{"formula": "periclase (magnesia)", "case": "at 10 GPa", "experimental value": "MgO (rocksalt, Fm-3m) at ambient pressure: band gap 7.5 eV (approximate value)", "xc": "DFT-HSE06", "theoretical smallest direct gap [eV]": 7.089}
{"formula": "magnesium metastannate", "sg": "R32, no. 155", "case": "+1.2% uniaxial strain along [11-20]", "xc": "HSE06@PBE", "theoretical smallest direct gap [eV]": 3.977}
{"formula": "GeSi3O8", "sg": "C2, no. 5", "xc": "DFT-PBEsol", "theoretical smallest direct gap [eV]": 4.766}
{"formula": "In2PAs", "sg": "R3m, no. 160", "xc": "SCAN", "remark": "doubtful: the gap is so narrow that the bands may be crossed or inverted", "theoretical smallest direct gap [eV]": 0.122}
{"formula": "hexagonal Li3Sb", "sg": "P63/mmc", "experimental value": "Li3Sb (Fm-3m): smallest direct gap 3.1 eV (film, optical)", "xc": "HSE06@PBE", "theoretical smallest direct gap [eV]": 2.464}
{"formula": "AlGa2PAs2", "sg": "P3m1, no. 156", "xc": "DFT-HSE06", "theoretical smallest direct gap [eV]": 1.990}
{"formula": "GaInSe2", "case": "nanosheet, +1.5% biaxial strain in its plane", "xc": "DFT-HSE06", "theoretical smallest direct gap [eV]": 2.014}
{"formula": "cubic cesium silver antimony bromide", "case": "-2% biaxial strain in the (001) plane", "xc": "DFT-PBEsol", "theoretical smallest direct gap [eV]": 1.780}
{"formula": "InGaAl2N4", "sg": "Pm", "xc": "HSE06@PBE", "theoretical smallest direct gap [eV]": 2.876}
{"formula": "InLiNCl", "sg": "R3m, no. 160", "xc": "HSE06@PBE", "theoretical smallest direct gap [eV]": 2.002}
{"formula": "monoclinic AlGaO3", "experimental value": "AlGaO3 (alloy, R-3c): band gap 6.45 eV (film, XPS energy-loss onset)", "xc": "WC", "theoretical smallest direct gap [eV]": 2.998}
{"formula": "Mg4GeSiO8", "sg": "P3m1", "xc": "HSEsol", "theoretical smallest direct gap [eV]": 5.820}
{"formula": "SnSiGe2", "sg": "I-42d, no. 122", "case": "-1.5% biaxial strain in the (001) plane", "xc": "DFT-r2SCAN", "theoretical smallest direct gap [eV]": 0.852}
{"formula": "galena (lead(II) sulfide)", "experimental value": "smallest direct gap 0.41 eV (rocksalt, 300 K)", "xc": "GW (G0W0@PBE)", "theoretical smallest direct gap [eV]": 0.492}
{"formula": "HZO", "sg": "P-4m2, no. 115", "xc": "GW (G0W0@PBE)", "theoretical smallest direct gap [eV]": 6.064}
{"formula": "cubic perovskite rubidium tin iodide", "xc": "GW (G0W0@PBE)", "theoretical smallest direct gap [eV]": 0.842}
{"formula": "Ga5In2P7", "sg": "R3m, no. 160", "xc": "DFT-PBEsol", "theoretical smallest direct gap [eV]": 0.939}
{"formula": "LiKHI", "sg": "P4mm, no. 99", "case": "-1.5% biaxial strain in the (100) plane", "xc": "GW (G0W0@PBE)", "theoretical smallest direct gap [eV]": 5.746}
{"formula": "zinc-blende AlP", "sg": "F-43m", "case": "-3% biaxial strain in the (110) plane, other dimensions held", "experimental value": "unstrained AlP (F-43m): smallest direct gap 3.62 eV (experimental value from Madelung's handbook)", "xc": "r2SCAN+D3(BJ)", "theoretical smallest direct gap [eV]": 3.874}
{"formula": "LN", "sg": "C2/m, no. 12", "experimental value": "LiNbO3 (R3c): smallest direct gap 3.8 eV (single crystal, optical absorption)", "xc": "HSE06@PBE", "theoretical smallest direct gap [eV]": 5.723}
{"formula": "AlInCu2O4", "sg": "P2/m, no. 10", "xc": "DFT-PBEsol", "theoretical smallest direct gap [eV]": 1.160}
{"formula": "argutite (germania)", "case": "+2% uniaxial strain along [001]", "experimental value": "unstrained GeO2 (rutile, P42/mnm): band gap 4.68 eV (10 K, optical absorption)", "xc": "HSE06@PBE", "theoretical smallest direct gap [eV]": 3.242}
{"formula": "aluminum monosulfide", "case": "nanosheet", "xc": "DFT-PBEsol", "theoretical smallest direct gap [eV]": 3.007}
{"formula": "InGaAlAs3", "sg": "P3m1", "xc": "HSE06@PBE", "theoretical smallest direct gap [eV]": 0.901}